First-principles data

With r²SCAN, we obtain for Ca2Ag3La (P4/mmm) an electronic DOS in a window of about ±0.2 eV centered on the Fermi energy of 0.791 states/eV per atom, a direction-averaged ωp of 4.604 eV, an ωp (basal plane) of 4.829 eV, a free-carrier plasma energy in the c direction of 4.120 eV, a ρ0λ averaged over transport directions of 12.88 10⁻¹⁶ Ω m² and a bulk resistivity × MFP, basal plane of 11.95 10⁻¹⁶ Ω m². With HSE06+D3(BJ), we obtain for Au2GeTe3 (Cmc2_1) (remark: doubtful: the cells may differ in a second way, such as a distortion that only some of them made, so their differences needn't come from the stated change) an average volume per atom of 28.8 Å³ per atom. With GGA-PBEsol, we obtain for Sr2AuAs (Fm-3m) an average volume per atom of 26.4 Å³ per atom. With GGA-PBEsol, we obtain for ordered LaMn2Al1.5Ga0.5C (I4mm) a K0 of 140 GPa. Calculations on Fe3Ni3Ga2 (Fmmm) with PBEsol+SOC yield a net magnetization of 1.02 μB per atom. With GGA-PBEsol, we obtain for ScCuAg (I4mm) an electronic DOS in a window of about ±0.2 eV centered on the Fermi energy of 0.387 states/eV per atom, a mean carrier speed at the Fermi energy of 5.062 10⁵ m/s, a Hill-averaged shear modulus GH of 44.75 GPa, an E_Hill of 118.2 GPa, an elastic tensor component C11 of 134.4 GPa and an elastic tensor component C12 of 103.2 GPa. With r²SCAN, we obtain for Mg4Mn4Si3Ge (I4mm) (+1.5% uniaxial strain along [110], other dimensions held) (remark: not the ground state; doubtful: the cells may be in different spin or electronic states, so their differences needn't come from the stated change) a minimum optical phonon frequency ω_min at the Γ point (imaginary modes negative) of 115.7 1/cm. Calculations on V2H (C222) (in the Ta2H lattice) with HSE06 yield an electronic DOS in a window of about ±0.2 eV centered on the Fermi energy of 0.462 states/eV per atom and a mean carrier speed at the Fermi energy of 3.801 10⁵ m/s. With HSE06, we obtain for NbWRhCu (Pmm2) an electronic DOS in a window of about ±0.2 eV centered on the Fermi energy of 0.487 states/eV per atom and a mean carrier speed at the Fermi energy of 5.325 10⁵ m/s. Calculations on ordered Mg0.5Zn0.5Se0.25Te0.75 (P-4m2) (under +2.25% shear between [100] and [001]) with GGA-PBEsol yield an ε(0) of 9.7. Calculations on ScPtNiZn (I-4m2) with SCAN+rVV10 yield an electronic DOS in a window of about ±0.2 eV centered on the Fermi energy of 0.332 states/eV per atom and a mean carrier speed at the Fermi energy of 6.237 10⁵ m/s. Calculations on MgMnPt2 (Pmmm) (at 1.5 GPa) with TASK yield a calculated bandgap energy of 0.00 eV. With PBEsol+DMFT, we obtain for Hf6Mo3TlIn2 (Cmmm) a largest persistent d-electron local moment in the paramagnet of 0.083 μB, a largest instantaneous d-electron local moment of 1.677 μB and a quasiparticle mass renormalisation of 1.038. Calculations on InAl2P2Sb (Cm) with HSE06 yield a calculated bandgap energy of 0.88 eV. With vdW-DF2, we obtain for ZrGaAl2 (Fmmm) a calculated bandgap energy of 0.00 eV. With HSE06, we obtain for TaMo2Mn (Immm) a minimum optical phonon frequency ω_min at the Γ point (imaginary modes negative) of 154.2 1/cm. With r²SCAN, we obtain for PbSnSeTe (R3m) (remark: doubtful: the cell's symmetry or starting geometry may have kept it from a lower structure) an average volume per atom of 30.9 Å³ per atom. Calculations on NbPdS2 (P-6m2) with PET-OMat-S (machine-learned potential) yield a Hill-averaged shear modulus GH of 34.10 GPa, an E_Hill of 91.46 GPa, an elastic tensor component C11 of 114.9 GPa, an elastic tensor component C12 of 47.70 GPa, an elastic tensor component C13 of 75.44 GPa and an elastic tensor component C33 of 368.6 GPa. Calculations on RaMgPH (P3m1) with r²SCAN yield an ε(0) of 14.2. Calculations on Ba4H4At3I (I4mm) with r²SCAN yield an average volume per atom of 30.6 Å³ per atom. With GGA-PBEsol, we obtain for Pb5S3Se2 (R-3m) (-1.5% uniaxial strain along [0001]) a minimum optical phonon frequency ω_min at the Γ point (imaginary modes negative) of 32.92 1/cm. Calculations on BAl3P3Sb (P3m1) with r²SCAN yield a calculated bandgap energy of 0.00 eV. Calculations on KAgSnF6 (P312) with HSE06+BSE yield a ground-state direct-exciton binding energy of 2.668 eV. Calculations on Ti2Al3Ag3 (Pm) with GGA-PBEsol yield a calculated bandgap energy of 0.00 eV. With r²SCAN, we obtain for GeSnO4 (Cmmm) (remark: without LO-TO splitting) a top zone-centre optical mode of 808 1/cm. With r2SCAN+SOC, we obtain for In3BP4 (Pmm2) a calculated bandgap energy of 0.65 eV. With r2SCAN+D3(BJ), we obtain for stibnite Sb2S3 (Pnma) (+4.5% biaxial strain in the (001) plane) an average volume per atom of 26.0 Å³ per atom. When unstrained Sb2S3 (Pnma) is measured, the volume is 24.16 Å³/atom (diffraction). With HSE06, we obtain for HfTaCd (P4/nmm) a calculated bandgap energy of 0.00 eV. With vdW-DF3-opt1, we obtain for Sr2Sc3InO8 (Cm) (under biaxial strain of +2.25% in the (100) plane) a calculated bandgap energy of 3.02 eV. With GGA-PBEsol, we obtain for B19′ NiTi (remark: doubtful: it relaxed to a cell whose proportions differ from the given one's by over 8%) a minimum optical phonon frequency ω_min at the Γ point (imaginary modes negative) of 155.4 1/cm. With LDA, we obtain for NaAg3ZrSe4 (P-43m) an electron effective mass of 0.25 m_e. With HSE06, we obtain for ordered Mg0.5Cd0.5ZnZr (Imma) an average volume per atom of 19.7 Å³ per atom.